DFT results

MACE-MPA-0 (machine-learned potential) gives GeSi2 (P-3m1) (remark: without LO-TO splitting) a highest Γ-point phonon frequency of 416 cm-1. CHGNet 0.3.0+D3(BJ) (machine-learned potential) predicts that InGaP2 (P3m1, no. 156) (applied [11-20]–[1-100] shear of +3%) (remark: without LO-TO splitting) has a highest Γ-point phonon frequency of 306 cm-1. In the lab, unstrained InGaP2 (alloy, F-43m) shows a highest zone-centre phonon of 372 cm⁻¹ (infrared transmission). PBE gives SnSe2 (P42/mnm) (remark: without LO-TO splitting) a highest Γ-point phonon frequency of 192 cm-1. PET-MAD-S 1.6 (machine-learned potential) gives NbSi3C4 (P3m1, no. 156) (remark: without LO-TO splitting) a highest Γ-point phonon frequency of 849 cm-1. PET-OMat-S (machine-learned potential) predicts that CdZn3O4 (P3m1, no. 156) (remark: without LO-TO splitting) has a highest Γ-point phonon frequency of 542 cm-1. PBE predicts that rock-salt HfN (Fm-3m) (on the lattice of HfC) (remark: without LO-TO splitting) has a highest Γ-point phonon frequency of 416 cm-1. PBEsol predicts that half-Heusler MgCuBi (F-43m, no. 216) (remark: without LO-TO splitting) has a highest Γ-point phonon frequency of 196 cm-1. PET-OMat-S (machine-learned potential) predicts that Li4AuCuSb2 (R3m) (+2% biaxial strain in the (0001) plane) (remark: without LO-TO splitting) has a highest Γ-point phonon frequency of 364 cm-1. LDA predicts that ScInN2 (P4/mmm, no. 123) (remark: without LO-TO splitting) has a highest Γ-point phonon frequency of 520 cm-1. PET-OMat-S (machine-learned potential) predicts that SrVAs2 (P21/c) (remark: without LO-TO splitting) has a highest Γ-point phonon frequency of 339 cm-1. PBEsol predicts that NaInRe2O8 (I-4) (remark: without LO-TO splitting) has a highest Γ-point phonon frequency of 949 cm-1. optB88-vdW gives NbReMo2Se8 (Imm2, no. 44) (remark: without LO-TO splitting) a highest Γ-point phonon frequency of 335 cm-1.